Simulation summary

Pd4Ni (space group I4/mmm); r2SCAN; lattice constant a: 2.752 Å; lattice constant c: 18.75 Å; density: 11.33 g/cm³; mean distance to the nearest neighbour: 2.644 Å; shortest distance between two atoms: 2.573 Å
WMoGeSi3 (space group P4mm), In substituting for Si (next to 1 Ge, 4 Mo, 4 Si and 1 W), under +0.75% of biaxial strain in the (001) plane, 16.7% In; PBEsol; lattice constant a: 3.249 Å; lattice constant c: 8.177 Å; mean distance from the doped site to its 10 nearest neighbours: 2.729 Å; change in volume per atom: 3.572 %
Zr2TiPdNi3As4 (space group Pm); r2SCAN; lattice constant a: 6.406 Å; lattice constant b: 3.795 Å; lattice constant c: 7.300 Å
CdK2O2 (space group #60); r2SCAN; lattice constant a: 9.968 Å; lattice constant b: 6.173 Å; lattice constant c: 6.198 Å [measured: a = 10.089, b = 6.186, c = 6.152 Å (diffraction, on the paper's own axes)]
CaHgGe (space group P4/nmm); r2SCAN; lattice constant a: 4.514 Å; density: 7.143 g/cm³; mean distance to the nearest neighbour: 2.945 Å; mean distance from Hg to its 12 nearest neighbours: 3.096 Å
wolframite-type magnesium tungstate (space group #13), Zn_W defect, 1 of 4 replaced; HSE06; lattice constant a: 4.649 Å; lattice constant b: 5.714 Å; lattice constant c: 5.053 Å; mean distance from the doped site to its 6 nearest neighbours: 2.038 Å; change in volume per atom: 2.340 %
WMo4S4Se6, Br substituting for Se (site 1 of 6) in a sheet, 1 in 12; PBEsol; lattice constant a: 3.222 Å; lattice constant b: 27.78 Å; height between the outermost atoms: 3.711 Å; mean distance from the doped site to its 3 nearest neighbours: 2.645 Å; change in area per atom: 0.001 %
Y3PSe2 (space group #164); r2SCAN; lattice constant a: 4.044 Å; lattice constant c: 9.996 Å; density: 5.346 g/cm³; mean distance to the nearest neighbour: 2.829 Å; shortest distance between two atoms: 2.781 Å
SnNbTiHf (space group #99); r2SCAN; lattice constant a: 3.516 Å; lattice constant c: 6.314 Å; density: 9.321 g/cm³; mean distance to the nearest neighbour: 2.904 Å; shortest distance between two atoms: 2.874 Å
PdPtSi2 (space group #11); r2SCAN; lattice constant a: 5.579 Å; lattice constant b: 3.561 Å; lattice constant c: 6.024 Å
Rb2NaHoF6 (space group I4/m); PBEsol; lattice constant a: 6.213 Å; lattice constant c: 8.922 Å
Li2GeZrSe4 (space group #10), P_Se defect (next to 1 Ge, 3 Li and 2 Zr), 1 of 16 replaced; r2SCAN; lattice constant a: 6.724 Å; lattice constant b: 3.861 Å; lattice constant c: 6.822 Å; mean distance from the doped site to its 6 nearest neighbours: 2.645 Å; change in volume per atom: -1.255 %
L10 PtCo (space group #123), Pb_Co defect, 1 of 16 replaced; PBEsol; lattice constant a: 2.682 Å; lattice constant c: 3.708 Å; mean distance from the doped site to its 12 nearest neighbours: 2.769 Å; change in volume per atom: 2.935 %
TiNi4Si3 (space group #35); r2SCAN; lattice constant a: 5.192 Å; lattice constant b: 7.270 Å; lattice constant c: 4.954 Å; density: 6.516 g/cm³; mean distance to the nearest neighbour: 2.371 Å; mean distance from Ni to its 12 nearest neighbours: 2.543 Å
TiPo (space group #194), Hf_Ti defect, doped with 12.5% hafnium; PBEsol; lattice constant a: 3.726 Å; lattice constant c: 7.604 Å; mean distance from the doped site to its 6 nearest neighbours: 2.912 Å; change in volume per atom: 1.329 %
CaPtN (space group P42/mmc); r2SCAN; lattice constant a: 3.780 Å; lattice constant c: 7.052 Å
PbRb4Br6 (space group #167); r2SCAN; lattice constant a: 13.39 Å; lattice constant c: 16.56 Å [measured: a = 13.329, c = 16.478 Å (diffraction)]
Tl2ThLi2S4 (space group #12), Bi_S defect (next to 1 Li), 1 of 16 replaced; r2SCAN; lattice constant a: 15.09 Å; lattice constant b: 4.230 Å; lattice constant c: 7.511 Å; mean distance from the doped site to its nearest neighbour: 3.002 Å; change in volume per atom: 2.378 %
AsP3, Se substituting for As in a sheet, 1 in 12; HSE06; lattice constant a: 3.318 Å; lattice constant b: 5.815 Å; height between the outermost atoms: 1.966 Å; mean distance from the doped site to its 3 nearest neighbours: 2.564 Å; change in area per atom: 0.209 %
Al3Ga2BN6 (space group #146), Ge_Ga defect (site 2 of 2), 1 of 8 replaced; r2SCAN; lattice constant a: 5.296 Å; lattice constant c: 14.72 Å; mean distance from the doped site to its 4 nearest neighbours: 2.007 Å; change in volume per atom: 0.821 %
Y3Au5 (space group P-62m); r2SCAN; lattice constant a: 7.371 Å; lattice constant c: 3.758 Å; density: 11.75 g/cm³; mean distance to the nearest neighbour: 2.933 Å; shortest distance between two atoms: 2.910 Å
ScZrS (space group P4/nmm), Sb substituting for Sc, 1 in 8; r2SCAN; lattice constant a: 3.645 Å; lattice constant c: 9.526 Å; mean distance from the doped site to its 5 nearest neighbours: 2.836 Å; change in volume per atom: 4.231 %
CuPt3Ca3 (space group #63), Au_Cu defect, 1 of 6 replaced; r2SCAN; lattice constant a: 4.275 Å; lattice constant b: 10.19 Å; lattice constant c: 13.79 Å; mean distance from the doped site to its 4 nearest neighbours: 2.697 Å; change in volume per atom: 0.741 %
BiIrSc2O8 (space group #65); r2SCAN (remark: not the ground state); lattice constant a: 6.674 Å; lattice constant b: 6.835 Å; lattice constant c: 6.431 Å